AuI (P42/ncm): calculated and measured properties

Bulk modulus. Calculations give 9 GPa with DFT (r2SCAN), 15.9 GPa with r2SCAN+D3(BJ), 18 GPa with r2SCAN+rVV10, 24.01 GPa with DFT (LDA), 14 GPa with r2SCAN+D4, 19.13 GPa with PET-MAD-S 1.6+D3(BJ) (machine-learned potential), 15.69 GPa with rev-vdW-DF2 and 17.53 GPa with optB88-vdW. Measurements give 18.1 GPa (295 K, synchrotron powder XRD in a diamond-anvil cell to 3.3 GPa).

Lattice constant c. Calculations give 13.51 Å with hybrid DFT (HSE06), 13.78 Å with PBE+D3(BJ), 14.13 Å with r2SCAN+D4, 14.66 Å with DFT-PBE, 14.1 Å with vdW-DF-cx, 14.31 Å with PBE0, 14.26 Å with r2SCAN-L, 14.05 Å with r2SCAN+D3, 13.93 Å with DFT (LDA), 14.78 Å with MS2, 14.16 Å with DFT-PBEsol, 13.81 Å with r2SCAN0, 14.41 Å with DFT (r2SCAN) and 13.59 Å with revPBE+D3. Experiment gives 13.73 Å (AuI type, tetragonal) and 13.709 Å (295 K, synchrotron powder XRD).

Lattice constant a. Calculations give 4.232 Å with revPBE+D3, 4.205 Å with DFT-PBEsol, 4.27 Å with PBE+D3(BJ), 4.096 Å with DFT (LDA), 4.372 Å with HSEsol, 4.266 Å with PBE+D3, 4.607 Å with DFT-PBE, 4.791 Å with PBE0, 4.381 Å with DFT (r2SCAN), 4.343 Å with SCAN, 4.368 Å with rVV10, 4.832 Å with hybrid DFT (HSE06), 4.313 Å with r2SCAN+D4 and 4.317 Å with HSE06+D3. In the lab it is 4.36 Å (AuI type, tetragonal) and 4.355 Å (295 K, synchrotron powder XRD).

Volume. Calculations give 41.22 Å³/atom with hybrid DFT (HSE06), 39.29 Å³/atom with PET-OMat (a learned potential that was trained on PBE), at its own relaxed structure and not DFT's, 39.08 Å³/atom with DFT-PBE, 36.01 Å³/atom with r2SCAN0, 31.62 Å³/atom with MACE-MPA-0+D3(BJ) (machine-learned potential), 29.36 Å³/atom with DFT (LDA), 31.34 Å³/atom with DFT-PBEsol, 32.22 Å³/atom with rev-vdW-DF2, 34.58 Å³/atom with DFT (r2SCAN), 31.6 Å³/atom with PET-MAD-S 1.6+D3(BJ) (machine-learned potential), 41.07 Å³/atom with PBE0, 33.16 Å³/atom with rVV10, 31.28 Å³/atom with PET-OMat-S+D3(BJ) (machine-learned potential) and 27.83 Å³/atom with PET-OMAD-S+D3(BJ) (machine-learned potential). In the lab it is 32.48 Å³/atom (diffraction).